## Y3SbTe6, sheet
PBEsol results
E_form: -1.0 eV atom⁻¹

## In in I4/mmm, +3.6% biaxial strain in the (001) plane, other dimensions held
PET-MAD-S 1.6 (machine-learned potential) results
strain-induced change in total energy: 14.51 meV/atom
avg. in-plane stress (+ = tension): 2.290 GPa

## gallium aluminum selenide (Ga5Al3Se8) in No. 156, +2% biaxial strain in the (0001) plane, other dimensions held
r2SCAN+D3(BJ) results
hole effective mass mh* harmonically averaged over directions: 0.425 m_0
strain-induced change in total energy: 7.655 meV/atom
avg. in-plane stress (+ = tension): 2.384 GPa

## RuNi in P2/m
AM05 results
V/N: 12 Å3/atom

## SnGeBi4Te8, sheet, +3% uniaxial strain in its plane, at right angles to a shortest lattice vector, other dimensions held
rev-vdW-DF2 results
conduction band minimum below the vacuum level: 4.6 eV

## potassium bismuth zirconium oxide (KBiZr2O6) in No. 12
MACE-MPA-0 (machine-learned potential) results
V/N: 19 Å3/atom

## barium calcium tin oxide (BaCaSn2O6) in No. 123
SevenNet-l3i5 (machine-learned potential) results
C44: 68.04 GPa
Hill-averaged Poisson ratio: 0.262
polycrystalline P-wave velocity: 6.453 km s⁻¹
vt (polycrystal): 3.665 km s⁻¹
elastic Debye temperature θD: 502.6 K

## tungsten molybdenum oxide (WMoO6) in No. 99, -1% biaxial strain in the (001) plane
PBE results
frequency of the lowest Γ-point optical mode (negative values denote imaginary frequencies): -360.8 1/cm

## InGa3NAs3 in No. 25
PET-OMAD-S+D3(BJ) (machine-learned potential) results
remark: without LO-TO splitting
highest Γ-point phonon frequency: 545 1/cm

## Zn2SSe in No. 115, at 3 GPa
PBE results
frequency of the lowest Γ-point optical mode (negative values denote imaginary frequencies): 65.21 1/cm
relative permittivity εr (electronic contribution, averaged over directions): 6.535

## InAsO4 in No. 152
SevenNet-0+D3(BJ) (machine-learned potential) results
E_form: -1.4 eV atom⁻¹
lab value: InAsO4 (phase not stated): formation enthalpy -233.8 kcal/mol (298 K)

## strontium calcium bromide (SrCaBr4) in No. 129, on the lattice of SrPbBr4
r2SCAN+D3(BJ) results
average nearest-neighbor distance ⟨dNN⟩: 2.911 Å
average nearest-neighbor distance at the 5-coordinate Ca site: 2.850 Å

## lithium aluminum oxide (LiAlO2) in No. 166
PBE results
calculated electronic band gap: 3.9 eV

## Ba3SrNb2O9 in P63/mmc, -0.75% uniaxial strain along [1-100]
PET-OMat-S (machine-learned potential) results
V/N: 17 Å3/atom
lab value: unstrained Ba3SrNb2O9 (P63/mmc): volume 16.33 Å³/atom (diffraction)

## HfSiO4 in No. 216, -2.4% biaxial strain in the (001) plane
PBE results
strain-induced change in total energy: 6.561 meV/atom
avg. in-plane stress (+ = tension): -1.812 GPa

## CdSn5O6, sheet, on the lattice of MgSn5O6
PBE0@PBE results
remark: doubtful
IP: 6.0 eV

## Sb2Se2Te in No. 166
PBE+D3(BJ) results
remark: without LO-TO splitting
highest Γ-point phonon frequency: 192 1/cm

## gallium sulfide (GaS), sheet
LAK results
calculated electronic band gap: 3.0 eV

## Eu2CrMnSb4 in Imm2
PET-OMat-S (machine-learned potential) results
V/N: 26 Å3/atom

## magnesium zinc oxide (MgZnO2) in No. 8
PET-OMat-S (machine-learned potential) results
V/N: 12 Å3/atom

## Ga3AsP2O12 in No. 5, -0.8% biaxial strain in the (100) plane
r2SCAN results
maximum distance from O to its first-shell neighbors: 1.832 Å
strain component in the direction normal to (100): 0.692 %

## Ge3Si3N8 in No. 5, +2% biaxial strain in the (010) plane
PBE0@PBE results
calculated electronic band gap: 5.0 eV

## calcium magnesium arsenide (CaMg2As2) in No. 164
PBE results
length of lattice vector a: 4.378 Å
lattice parameter c: 7.146 Å
ρ_calc: 3.340 g/cc
average nearest-neighbor distance ⟨dNN⟩: 2.749 Å
lab value: a = 4.34, c = 7.13 Å (Al2CaSi2 type, X-ray diffraction), density 3.4 g/cm³ (Al2CaSi2 type, X-ray density)

## mercury sulfide (HgS) in No. 186, +0.75% biaxial strain in the (0001) plane
B3PW91 results
calculated electronic band gap: 0.0 eV
lab value: unstrained HgS (α (trigonal)): band gap 2.0 eV

## ScGaAl2N4 in Cm, -3% uniaxial strain along [010]
r2SCAN results
hole effective mass mh* harmonically averaged over directions: 1.158 m_0
strain-induced change in total energy: 9.406 meV/atom
σ_uniaxial (tensile > 0): -8.680 GPa

## TiMoN in C2
PBEsol results
V/N: 12 Å3/atom

## indium gallium zinc oxide (InGaZnO4) in No. 160, -2% biaxial strain in the (0001) plane
PBEsol results
V/N: 11 Å3/atom

## cesium sodium silver fluoride (Cs2NaAgF6) in No. 225
WC results
E_form: -2.1 eV atom⁻¹

## intermetallic TiMo in No. 221
PBE results
remark: without LO-TO splitting
highest Γ-point phonon frequency: 238 1/cm

## barium mercury indium oxide (Ba2HgIn2O6) in No. 166
PBEsol results
V/N: 19 Å3/atom

## fluorite-type SnO2 in Fm-3m
PET-OMat-S (machine-learned potential) results
V/N: 11 Å3/atom
lab value: SnO2 (P42/mnm): volume 11.92 Å³/atom (diffraction)

## InN in F-43m
PBE results
V/N: 16 Å3/atom
lab value: InN (P63mc): volume 15.39 Å³/atom (diffraction)